At the hybrid DFT (HSE06) level, Hf3Fe4Sn (R-3m, no. 166) (lattice fixed to that of Hf3Fe4Al) shows a calculated energy gap of 1.34 eV.
At the DFT (PBEsol) level, MnPd2 (Fmmm) shows an electronic DOS in a window of about ±0.4 eV centered on the Fermi energy of 0.594 states/eV per atom and a highest spin moment of any atom of 3.617 Bohr magnetons. Experiment gives MnPd2 (orthorhombic, Pnma) an ordered moment of 4 μB (powder, for Mn, sample with 32 at% Mn, neutron diffraction).
At the DFT (r2SCAN) level, mu-Mo6Co7 shows an average volume per atom of 12.8 A^3/atom. Measurements on it find a volume of 12.90 Å³/atom (diffraction).
According to MACE-MPA-0 (machine-learned potential), Ir7Co (I4/mmm, no. 139) has a ΔEf of 0.01 eV atom⁻¹.
At the DFT (LDA) level, Cr4Zn2CS (P-3m1) (remark: not the ground state) shows a total magnetic moment per atom of 0.23 μB/atom.
According to DFT (PBEsol), ZrTiTa2Hf4Ge4 (Pmm2, no. 25) has an average volume per atom of 18.0 A^3/atom.
According to DFT (PBEsol), HgMg2Te3 (Imm2, no. 44) (remark: doubtful) has a static relative permittivity of 11.3.
At the DFT (PBEsol) level, Co3Ni4 (I4/mmm, no. 139) ([001] axis strained uniaxially by +1.6%) shows a calculated energy gap of 0.00 eV.
According to rMS-RPBEl, CoZrO3 (R-3, no. 148) has an electron band mass of 2.84 m0.
According to DFT (PBEsol), CMn2 (C2/m, no. 12) (spin spiral with a rotation angle of 90°) has a total magnetic moment per atom of 0.00 μB/atom.
According to DFT (PBEsol), cubic CsPbCl3 has an average volume per atom of 35.6 A^3/atom. When CsPbCl3 (Pm-3m) is measured, the volume is 35.22 Å³/atom (diffraction).
At the AM05 level, L12-ordered Fe3Pt shows a ΔEf of -0.05 eV atom⁻¹.
At the PET-OMat-S (machine-learned potential) level, Co5Pt2 (C2/m, no. 12) shows a lowest optical-branch frequency at the BZ center (negative for an imaginary mode) of 93.65 cm^-1.
At the DFT (r2SCAN) level, ZnCdSe4 (P2_1/c, no. 14) (shear strain of +2.25% between the [001] and [010] directions) shows a mh* (harmonic average over directions) of 0.405 m0, a total energy per atom referenced to zero strain of 1.124 meV per atom and a shear stress σs of 0.705 GPa.
At the PBEsol+DMFT level, Heusler NbCo2Al (8 GPa) shows a largest paramagnetic-state d-shell local moment at long times of 0.514 Bohr magnetons, a largest instantaneous d-shell moment m_inst of 1.702 Bohr magnetons and a ratio of the quasiparticle effective mass to the band mass of 1.934.
According to SevenNet-l3i5 (machine-learned potential), BaCuPSe4 (I-4, no. 82) has an incompressibility of 26 GPa.
At the PET-OMat-S (machine-learned potential) level, Ni6AlSe2 (I4mm, no. 107) shows an average volume per atom of 13.3 A^3/atom.
According to DFT (r2SCAN), C6F6 (P2_1/c, no. 14) has an electron band mass of 0.70 m0.
At the DFT (PBEsol) level, CuTa2Sb3 (P-4m2) shows a lowest optical-branch frequency at the BZ center (negative for an imaginary mode) of 85.12 cm^-1.
At the DFT (r2SCAN) level, Sn6Ge7C3 (Pm, no. 6) shows an average nearest-neighbor distance at the 4-coordinate C site of 2.121 Å.
According to DFT (r2SCAN), Ti2InAl (P4/mmm) (+1.6% biaxial strain in the (100) plane, other dimensions held) has an electronic DOS in a window of about ±0.2 eV centered on the Fermi energy of 0.758 states/eV per atom, an avg. Fermi velocity vF of 3.357 10⁵ m/s, a total energy per atom referenced to zero strain of 7.454 meV per atom and an average in-plane stress (tensile positive) of 4.050 GPa.
At the DFT (PBEsol) level, BaSnF6 (Fm-3m) (+1.6% biaxial strain in the (111) plane, other dimensions held) shows a calculated energy gap of 5.74 eV.
According to PBEsol+DMFT, Ni3Pd3InSn (Pm, no. 6) (+2% equibiaxial strain in (010)) has a calculated energy gap of 0.00 eV.
At the BEEF-vdW level, Mo2Sn2C (P6_3/mmc, no. 194) shows an electronic DOS in a window of about ±0.2 eV centered on the Fermi energy of 0.561 states/eV per atom.
According to HSE06+D3, InGa2TeSe2 (P3m1, no. 156) (2 GPa) has an average volume per atom of 26.5 A^3/atom.
At the HSE06+D3(BJ) level, 1T-TiS2 (P-3m1) shows a calculated energy gap of 0.59 eV. Measurements on it find a band gap of 0.3 eV (CdI2 type, single crystal).
At the DFT (r2SCAN) level, Mo2Co3Ni3 (P-6m2, no. 187) shows an average volume per atom of 11.4 A^3/atom.
According to DFT (r2SCAN), WCoCu (I4mm) has a ρ_calc of 13.61 g/cm^3, an average nearest-neighbour interatomic distance of 2.509 Å, an a of 3.050 Å, a c lattice constant of 8.039 Å and an average nearest-neighbor distance at the 14-coordinate Co site of 2.696 Å.
According to hybrid DFT (HSE06), In3GaTeS3 (Pm, no. 6) (+0.5% equibiaxial strain in (001)) has a calculated energy gap of 1.84 eV.
According to hybrid DFT (HSE06), VMn2GaO6 (R3) (+0.8% biaxial strain in the (0001) plane) has a total magnetic moment per atom of 1.00 μB/atom.
At the DFT (PBEsol) level, Sr2Mg2ZnAu3In4 (Cm) shows an electronic DOS in a window of about ±0.4 eV centered on the Fermi energy of 0.389 states/eV per atom.
At the DFT (PBEsol) level, WPt4Ag3 (I4/mmm, no. 139) shows an electronic DOS in a window of about ±0.2 eV centered on the Fermi energy of 0.572 states/eV per atom.